First-principles data

| crystal | symmetry | system | measured | method | remark | result |
|---|---|---|---|---|---|---|
| InCu2Sn4 | R-3m | - | - | optB86b-vdW | - | computed bandgap energy 0.00 eV |
| Mg2ZrIn5 | C222 | - | - | DFT-LDA | doubtful: it includes the strain energy of another functional's geometry | formation energy per atom -0.13 eV/atom |
| MgYCu2 | Fm-3m | - | - | r2SCAN meta-GGA | - | formation energy per atom -0.19 eV/atom |
| LaVO4 | Pban | - | LaVO4 (P21/c): optical gap 3.4 eV (roughly, from a Tauc plot that assumes an indirect gap, at room temperature, by diffuse reflectance, on a polycrystal) | HSE06 hybrid DFT | - | computed bandgap energy 3.98 eV |
| Mn3Ge | P63/mmc | - | - | SevenNet-0 (machine-learned potential) | without LO-TO splitting | highest optical phonon frequency at Γ 243 cm-1 |
| InGa2Al3P6 | Pmm2 | - | - | DD-PBE0 | - | computed bandgap energy 1.99 eV |
| YbNi4Cd | F-43m | - | - | rev-vdW-DF2 | - | volume per atom 13.8 Å3/atom |
| Si3GeS8 | I-42m | - | - | MACE-MPA-0+D3(BJ) (machine-learned potential) | - | Hill-averaged shear modulus GH 15.20 GPa; Young's modulus E in the Hill approximation 38.30 GPa; ω_max(Γ) of the simulation cell 567.6 cm-1; mixing energy relative to GeS2 and SiS2 in the P42/nmc structure -4.167 meV/atom; ν (Hill average) 0.260 |
| Ti5NbC3N3 | P3m1 | - | - | PET-MAD-S 1.6 (machine-learned potential) | - | volume per atom 10.1 Å3/atom |
| BS | P-3m1 | - | - | DFT-LDA | - | volume per atom 13.4 Å3/atom |
| LuYBi2 | C2/m | - | - | r2SCAN meta-GGA | - | lattice constant a 7.669 angstrom; b 4.426 angstrom; lattice parameter c 7.673 angstrom; calculated density 9.220 g/cm^3; mean nearest-neighbour distance 3.119 angstrom; avg. distance from Lu to its 6 NNs 3.107 angstrom |
| BaSrSn2N4 | I-4 | -0.5% axial strain in the [110] direction | - | DFT (PBEsol) | doubtful | static εr 17.1 |